First-principles data

half-Heusler titanium cobalt antimonide | GW (G0W0 from PBE) | theoretical smallest direct gap: 2.084 eV
CdZn2O3 (I-4m2) | HSE06@PBE | theoretical smallest direct gap: 1.731 eV
HfZrO4 (I41/a), lattice parameters set to ZrGeO4 values | PBE | theoretical smallest direct gap: 4.532 eV
cadmium thiogallate (CdGa2S4) | HSE06@PBE | theoretical smallest direct gap: 3.272 eV; vs lab value: smallest direct gap 3.44 eV (optical absorption)
2H-copper indium oxide (P63/mmc) | SCAN | theoretical smallest direct gap: 1.170 eV
half-Heusler yttrium platinum antimonide, P = 2 GPa | HSE06@PBE | theoretical smallest direct gap: 1.095 eV; vs lab value: YPtSb (F-43m) at ambient pressure: band gap 0.16 eV (high-temperature resistivity)
SiGe (P3m1) | HSE06 | theoretical smallest direct gap: 1.773 eV
zinc-blende cadmium(II) selenide, P = 3 GPa | PBE | theoretical smallest direct gap: 0.606 eV; vs lab value: CdSe (zincblende, F-43m) at ambient pressure: band gap 1.7 eV (300 K)
TiAlCN (R3m), lattice parameters set to AlZrCN values | r²SCAN | theoretical smallest direct gap: 1.356 eV
HP3-silicon(IV) sulfide, -4.5% biaxial strain parallel to (001) | HSE06@PBE | theoretical smallest direct gap: 3.841 eV
sodium nitrite (Imm2), +1% biaxial strain parallel to (010) | r²SCAN | theoretical smallest direct gap: 2.967 eV; vs lab value: unstrained NaNO2 (Imm2): optical gap 3.14 eV (293.15 K, optical absorption edge)
VNa3Se4 (I-43m) | LDA | theoretical smallest direct gap: 0.531 eV